Simulation summary

r²SCAN run on ZrHg3SnTe (space group P4/nmm) finished: net magnetic moment = 0.00 μB per atom
DD-r²SCANH with spin-orbit coupling run on Se4SiTl2Zn (space group I-42m, No. 121) finished: excess of the least direct gap over the band gap by DD-r2SCANH = 0.05 eV
r²SCAN run on BaSrCr2O4 (barium strontium chromium oxide) (space group P4/mmm, No. 123) finished: largest atomic moment = 2.75 μB, magnetisation = 0.00 T, lead of parallel spins over the best other order = -273.8 meV per magnetic atom
PBE run on Cr-Fe compound CrFe (space group P4/mmm, No. 123) finished: formation energy = 0.12 eV per atom
r²SCAN+rVV10 run on Mg2BeN2 (magnesium beryllium nitride) (space group I4/mmm, No. 139) finished: theoretical band gap = 1.90 eV
PBE run on Ca3UN4 (calcium uranium nitride) (space group I4/mmm, No. 139) finished: volume = 14.9 Å³ per atom
r²SCAN run on CuLu2O14S2Te2 (space group P-1, No. 2) finished: volume = 14.1 Å³ per atom [expt.: volume 13.99 Å³/atom (298 K, diffraction)]
HSE06 run on Rb2CuInCl6 (rubidium copper indium chloride) (space group Fm-3m, No. 225) finished: theoretical band gap = 1.25 eV
r²SCAN run on CsCdScS3 (cesium cadmium scandium sulfide) (space group R3m, No. 160) finished: formation energy = -1.56 eV per atom
r²SCAN fit to orders run on LiLaTc2O6 (lithium lanthanum technetium oxide) (space group R32, No. 155), transition: Néel finished: mean-field Néel temperature by the fit to orders = 1088 K, Curie-Weiss temperature by the fit to orders = -1415 K, magnon bandwidth by the fit to orders = 188 meV, magnon speed by the fit to orders = 59.7 km/s
r²SCAN run on B2CrO6 (space group I41, No. 80) finished: formation energy = -2.08 eV per atom
HSE06 run on Ba2CaWO6 (barium calcium tungsten oxide) (space group I4/m, No. 87) finished: theoretical least direct gap = 4.42 eV, density = 6.68 g/cm³, energy above competing phases = -65 meV/atom [expt.: band gap 3.6 eV (powder, diffuse reflectance)]
HSE06 run on SrPb2F6 (space group P-62m) finished: net magnetic moment = 0.00 μB per atom
r²SCAN+rVV10 run on Rb23Pb8Sc15O30 (space group P-1) finished: formation energy = -2.38 eV per atom
an optimally tuned hybrid with spin-orbit coupling run on NaTaO3 (sodium tantalum oxide) (space group R-3, No. 148) finished: theoretical band gap = 7.33 eV [expt.: NaTaO3 (phase not stated): band gap 4.0 eV (powder, NiO-loaded photocatalyst)]
r²SCAN+U fit to orders, Monte Carlo run on BiCrO3 (space group Pnma), transition: Néel finished: Néel temperature by the fit to orders = 86 K [expt.: BiCrO3 (C2/c): Néel temperature 110 K (polycrystal, G-type, with weak parasitic ferromagnetism)]
r²SCAN+rVV10 run on Mn2FeSe3 (manganese iron selenide) (space group P63/mcm, No. 193) finished: density = 5.88 g/cm³, energy above competing phases = 69 meV/atom, cohesive energy = 4.00 eV/atom
r²SCAN run on UOsSi (uranium osmium silicide) (space group P63/mmc, No. 194) finished: net magnetic moment = 0.00 μB per atom
r²SCAN run on FeNiB2 (space group Amm2) finished: density = 7.10 g/cm³, energy above competing phases = -7 meV/atom, cohesive energy = 5.69 eV/atom, states at Fermi level = 0.28 per eV per atom
PET-MAD, harmonic (on a structure that the potential relaxed and DFT didn't) run on SrTa2O6 (strontium metatantalate) (space group P63/mcm, No. 193) finished: lowest optical phonon at Γ (negative if imaginary) by a learned potential = 31 cm⁻¹, highest phonon at Γ without the LO shift by a learned potential = 741 cm⁻¹, lowest phonon among the waves that double the cell (negative if imaginary) by a learned potential = 29 cm⁻¹, most imaginary phonon (negative, or 0 if there is none) by a learned potential = 0 cm⁻¹, top of the phonon spectrum by a learned potential = 759 cm⁻¹, mean phonon frequency by a learned potential = 343 cm⁻¹
HSE06 run on Na3AlF6 (trisodium hexafluoroaluminate) (space group R3, No. 146) finished: theoretical band gap = 9.20 eV
r²SCAN run on Cs-Sm-Pb compound CsSmPb (space group P4/nmm, No. 129) finished: density = 5.80 g/cm³, energy above competing phases = 68 meV/atom
r²SCAN run on M'-yttrium orthotantalate (space group P2/c, No. 13) finished: volume = 12.3 Å³ per atom [expt.: volume 12.25 Å³/atom (diffraction)]
r²SCAN+U run on Li5Fe2O7 (space group P-1) finished: largest atomic moment = 3.26 μB, magnetisation = 0.00 T, lead of parallel spins over the best other order = -28 meV per magnetic atom